According to mTASK, InAl3BAs5 (space group R3m) (remark: doubtful: the gap is so narrow that the bands may be crossed or inverted) has a computed smallest direct gap of 0.144 eV.

According to r²SCANh, In7Te10 (space group R32) ((0001) in-plane biaxial strain of -0.75%) has a computed smallest direct gap of 1.907 eV.

According to HLE16, CdSb4Te7 (space group P-3m1) has a computed smallest direct gap of 0.523 eV.

At the DFT (PBEsol) level, Cd2PtO4 (space group Cmmm) shows a computed smallest direct gap of 0.269 eV.

According to SCAN, HfCl4 (hafnium tetrachloride) (space group P2/c) ((001) in-plane biaxial strain of +1%) has a computed smallest direct gap of 4.351 eV.

At the LAK level, Hf2PtNiSi2 (space group R3m) shows a computed smallest direct gap of 1.623 eV.

At the B3LYP level, Ba3GeS4 (space group P4/mmm) shows a computed smallest direct gap of 2.453 eV and a median energy of the optical transitions of 5.369 eV.

At the TASK level, In5GaP3Sb3 (space group Pmm2) shows a computed smallest direct gap of 0.475 eV.

According to HSE06 hybrid DFT, tetragonal perovskite strontium zirconate has a computed smallest direct gap of 5.303 eV.

At the HSE06 hybrid DFT level, In4Al2P5As (space group P3m1) ((0001) in-plane biaxial strain of -1.6%) shows a computed smallest direct gap of 1.550 eV, a hole mass (harmonic mean over directions) of 0.283 m_e, an energy relative to the unstrained cell of 6.220 meV/atom and a mean in-plane stress, positive in tension of -2.608 GPa.

According to optB88-vdW, Wadsley–Roth Nb12WO33 has a computed smallest direct gap of 2.307 eV.

At the HSE06 hybrid DFT level, YBiO4 (space group I41/amd) shows a computed smallest direct gap of 2.492 eV.

At the M06 level, MoO3-II (space group P21/m) (-1.5% biaxial strain in the (001) plane) shows a computed smallest direct gap of 4.801 eV and a median energy of the optical transitions of 8.195 eV. In experiments on MoO3 (orthorhombic alpha-MoO3, Pnma), the smallest direct gap is 3.2 eV (nanostructure, diffuse reflectance spectroscopy).

According to LC-ωPBE, Sr3AsClBr2 (space group P4/mmm) ((001) in-plane biaxial strain of -0.5%) has a computed smallest direct gap of 7.086 eV.

According to HSE06 hybrid DFT, Cd3HgS3Te (space group P3m1) (pressure: 4 GPa) has a computed smallest direct gap of 0.293 eV.

At the HSE06+D3 level, C6H6N2O4S (space group Cc) (at 4.5 GPa) shows a computed smallest direct gap of 3.519 eV.